Computed values

* FeCoPtNi [#47], -0.8% biaxial strain in the (001) plane: PBE density of states within about 0.2 eV of the Fermi level 0.683 states/eV per atom, mean Fermi velocity 3.470 10⁵ m/s, spin polarisation near the Fermi level -46.08 %, largest spin moment on one atom 2.896 μB, energy relative to the unstrained cell 1.666 meV/atom, mean in-plane stress, positive in tension -2.590 GPa
* α-Mg, started as hcp: revPBE density of states within about 0.2 eV of the Fermi level 0.425 states/eV per atom
* PdNi3Ge2Si2 [#6], +1.5% biaxial strain in the (010) plane, other dimensions held: LDA density of states within about 0.2 eV of the Fermi level 0.320 states/eV per atom
* La2NiSiS6 [#123]: PW91 density of states within about 0.2 eV of the Fermi level 0.300 states/eV per atom
* Sn2PbSi [Pmm2], +0.75% uniaxial strain along [010]: PBE+D3 (remark: doubtful) density of states within about 0.2 eV of the Fermi level 0.089 states/eV per atom
* MnFePt2 [I-4m2]: LDA (VWN) density of states within about 0.2 eV of the Fermi level 0.801 states/eV per atom, mean Fermi velocity 2.912 10⁵ m/s, spin polarisation near the Fermi level 56.54 %, largest spin moment on one atom 3.372 μB
* B1 CrN: r2SCAN (remark: not the ground state) density of states within about 0.2 eV of the Fermi level 0.372 states/eV per atom, mean Fermi velocity 2.556 10⁵ m/s, spin polarisation near the Fermi level 74.53 %, largest spin moment on one atom 2.691 μB [experimental value: ordered moment = 2.4 μB (for Cr, in the orthorhombic phase below the Néel point, by neutron diffraction)]
* ZrHf3Si2Ge2 [#25], at 12 GPa: r2SCAN density of states within about 0.2 eV of the Fermi level 0.372 states/eV per atom
* Ga2B2AsSb3 [Pm]: r2SCAN density of states within about 0.2 eV of the Fermi level 0.084 states/eV per atom
* antiperovskite Ti3InC [#221]: LDA density of states within about 0.2 eV of the Fermi level 0.689 states/eV per atom
* PbSiCSn [#160]: PBE density of states within about 0.2 eV of the Fermi level 0.299 states/eV per atom
* cubic perovskite BaMoO3: PW91 density of states within about 0.2 eV of the Fermi level 0.396 states/eV per atom
* FeCoPt [#107]: WC density of states within about 0.2 eV of the Fermi level 1.116 states/eV per atom, mean Fermi velocity 2.981 10⁵ m/s, spin polarisation near the Fermi level -50.18 %, largest spin moment on one atom 2.707 μB
* AlVGe2 [#160], at 20 GPa: revPBE density of states within about 0.2 eV of the Fermi level 1.286 states/eV per atom, mean Fermi velocity 3.028 10⁵ m/s
* PtIrSi2 [#31], +2% biaxial strain in the (001) plane, other dimensions held: PBEsol density of states within about 0.2 eV of the Fermi level 0.139 states/eV per atom, energy relative to the unstrained cell 17.27 meV/atom, mean in-plane stress, positive in tension 9.219 GPa
* antiperovskite Fe2Ni2N [#123], +2.4% biaxial strain in the (001) plane: PBEsol density of states within about 0.2 eV of the Fermi level 0.923 states/eV per atom, spin polarisation near the Fermi level -63.95 %, largest spin moment on one atom 3.092 μB